Calculations on marcasite-type osmium ditelluride with DFT-r2SCAN yield a magnetic moment of 0.00 μB per atom.
Calculations on GaSiO3 [P-31m] (temperature: 300, grain: 20) with Boltzmann equation in PET-MAD, on a structure that the potential relaxed and DFT didn't yield a mean lattice thermal conductivity in grains of 20 nm at 300 K by the Boltzmann equation in a learned potential of 6.07 W/(m K).
Calculations on InAsSe [Pnma] with DFT-HSE06 yield a theoretical least direct gap of 1.21 eV.
With MPB, on r²SCAN with the gap of HSE06, we obtain for Sr2CdWO6 [P21/c] a shortest wavelength at which a waveguide's dispersion is anomalous of 662 nm.
Calculations on Zr4ON3 [Cmmm] with DFT-r2SCAN yield a shear modulus of 131 GPa and a Young's modulus of 332 GPa.
With DFT-r2SCAN, we obtain for YScO2(O2) [P21/m] a lattice thermal conductivity along a at 300 K by the Boltzmann equation in r2SCAN of 10.90 W/(m K), a lattice thermal conductivity along b at 300 K by the Boltzmann equation in r2SCAN of 13.34 W/(m K), a lattice thermal conductivity along c at 300 K by the Boltzmann equation in r2SCAN of 10.88 W/(m K), a free path beyond which half of the heat is carried at 300 K by the Boltzmann equation in r2SCAN of 37.6 nm, a mean lattice thermal conductivity with one isotope of each element at 300 K by the Boltzmann equation in r2SCAN of 11.73 W/(m K) and a share of the heat-carrying phonons' scattering that is by four-phonon collisions at 300 K by the Boltzmann equation in r2SCAN of 3.0 %.
Calculations on Th5GeAs4 [Immm] with DFT-r2SCAN yield a theoretical band gap of 0.00 eV.
With DFT-r2SCAN, we obtain for Sc4Bi3Te [Cmmm] a density of 7.26 g/cm³, an energy above competing phases of 17 meV/atom, a cohesive energy of 4.12 eV/atom and a states at Fermi level of 0.32 per eV per atom.
Calculations on yttrium oxide (Y2O3) [R-3c] with DFT-HSE06 yield a lattice thermal conductivity in its best direction at 300 K by the Boltzmann equation in HSE06 of 13.00 W/(m K).
Calculations on Y6N5F [C2/m] with DFT-r2SCAN yield a density of 5.86 g/cm³, an energy above competing phases of 17 meV/atom, a cohesive energy of 6.24 eV/atom and a states at Fermi level of 0.21 per eV per atom.
With DFT-r2SCAN, we obtain for the Ti2Mo2C3 (0 0 1) surface [C2/m] a surface energy of 2.58 J/m².
With DFT-r2SCAN, we obtain for zinc blende magnesium sulfide a volume of 22.7 Å³ per atom. In experiments on MgS (Fm-3m), the volume is 17.61 Å³/atom (diffraction).
With r²SCAN with spin-orbit coupling, we obtain for CdIn4P4Se [R3m] an inversion energy by r2SCAN (negative if inverted) of 0.88 eV.
With DFT-r2SCAN, we obtain for ZrGeSi [Cmcm] a volume of 17.5 Å³ per atom.
With r²SCAN+U, we obtain for BaCuInF7 [P21/c] (remark: the magnetic order is undecided) a largest atomic moment of 0.81 μB, a magnetisation of 0.08 T and a lead of parallel spins over the best other order of 0.0 meV per magnetic atom.
Calculations on Zr2Se3 [C2/m] with Meep, on r²SCAN yield a wire-grid extinction ratio at 365 nm of 11.1 dB and a wire-grid transmittance at 365 nm of 75 %.